DFT results

## (010) SnSi2 surface (Imm2, No. 44), H-terminated 6.1 Å slab
DFT-PBEsol results
ionisation energy: 4.78 eV

## HfSn2S3Se3, sheet
LAK results
remark: doubtful
ionisation energy: 6.42 eV

## GeCrTe3, 2D form
DFT-HSE06 results
ionisation energy: 5.19 eV

## InTe (P63/mmc), sheet, 2 layers
HSE06@PBE results
ionisation energy: 5.36 eV

## ordered GaTe0.5Se0.5 (P3m1, No. 156), 2D form, 4-layer-thick film
r2SCAN+D3(BJ) results
remark: doubtful
ionisation energy: 5.65 eV

## (010) Ge5Si surface (Imm2, No. 44), H-terminated 12.1 Å slab
DFT-PBE results
ionisation energy: 4.43 eV

## (110) chalcopyrite LiInTe2 surface (I-42d, No. 122), 4.6-Å-thick slab
DFT-PBE results
ionisation energy: 5.57 eV

## ZrSnS2Se2, 2D form
DFT-r2SCAN results
ionisation energy: 6.53 eV

## (11-20) Si3CGe2 surface (P3m1, No. 156), 3.6-Å-thick slab
DFT-PBE results
ionisation energy: 4.89 eV

## (110) 3C-SiC surface (F-43m, No. 216), H-terminated 10.8 Å slab
revPBE results
ionisation energy: 5.04 eV

## 2H-SnS2 (P-3m1), sheet, 3 layers
PBE+D3(BJ) results
ionisation energy: 6.67 eV
experiment: SnS2 (P-3m1): ionisation energy = 6.44 eV (single crystal, 300 K, slight surface contamination, possible band bending, XPS)

## (11-20) ordered In0.5Al0.5N surface (P3m1, No. 156), 8.3-Å-thick slab
DFT (LDA) results
ionisation energy: 5.47 eV

## (111) cuprite Cu2O surface, 7.5-Å-thick slab
vdW-DF-cx results
ionisation energy: 5.02 eV
experiment: ionisation energy = 5.54 eV (cuprite, simple cubic, (111) face, 300 K, photoemission with 6 eV laser light)

## tetradymite-type Sb2SeTe2, 2D form, 3-layer-thick film
PBE+D3(BJ) results
ionisation energy: 4.65 eV

## GeSi2 (P3m1), (11-20) surface, 5.9 Å film, hydrogen-capped
rSCAN results
ionisation energy: 4.96 eV

## 1T-PtS2 (P-3m1, No. 164), 2D form, thickness 1 layer
DFT-PBE results
ionisation energy: 6.28 eV

## ordered InSe0.5S0.5 (R3m, No. 160), 2D form, thickness 1 layer
PBE+rVV10L results
remark: doubtful
ionisation energy: 6.12 eV

## (10-10) ordered Sc0.5Al0.5N surface (R-3m, No. 166), 4.4-Å-thick slab
DFT-PBEsol results
ionisation energy: 3.53 eV

## Sn3Se5S (R3, No. 146), 2D form, thickness 1 layer
HSE06@PBE results
remark: doubtful
ionisation energy: 6.56 eV

## (110) ordered Sc0.6Al0.4N surface (C2/m, No. 12), 11.6-Å-thick slab
DFT-r2SCAN results
ionisation energy: 4.76 eV

## (10-10) ordered Hg0.5Zn0.5Se surface (P6_3mc, No. 186), 3.6-Å-thick slab
DFT-PBEsol results
ionisation energy: 5.40 eV

## (010) Cu2InAlO4 surface (C2/m, No. 12), 6.0-Å-thick slab
DFT (LDA) results
ionisation energy: 4.99 eV

## (110) ZnSe surface, 8.0-Å-thick slab
DFT-PBEsol results
ionisation energy: 5.70 eV
experiment: ionisation energy = 6.82 eV ((110) face, photothreshold)

## InAs, (110) thin film, ~9 Å thick, outermost As replaced by Sb
PBE+D4 results
ionisation energy: 4.43 eV

## Hf2Sn2Se3S5 (Cm, No. 8), 2D form, thickness 1 layer
rVV10 results
remark: doubtful
ionisation energy: 6.37 eV

## (110) InSb surface, 6.9-Å-thick slab
DFT-PBEsol results
ionisation energy: 4.60 eV
experiment: ionisation energy = 4.77 eV (single crystal, (110) face, photoelectric threshold)

## (100) YAlO3 surface (Pnma, No. 62), 8.0-Å-thick slab
DFT-PBEsol results
ionisation energy: 6.33 eV

## (0001) β-Ge3N4 surface, 7.8-Å-thick slab
HSE06@PBE results
ionisation energy: 6.78 eV

## InP, (110) thin film, thickness t ≈ 8 Å
DFT-PBE results
ionisation energy: 5.24 eV

## (101) Ba3In2O6 surface (I4/mmm, No. 139), 8.2-Å-thick slab
vdW-DF2 results
ionisation energy: 4.60 eV

## (001) Mg2ZnO3 surface (Immm, No. 71), 4.5-Å-thick slab
DFT-PBEsol results
ionisation energy: 3.95 eV

## In4O3Te3 (Cm), (010) surface, 8.3 Å film
DFT (LDA) results
ionisation energy: 5.52 eV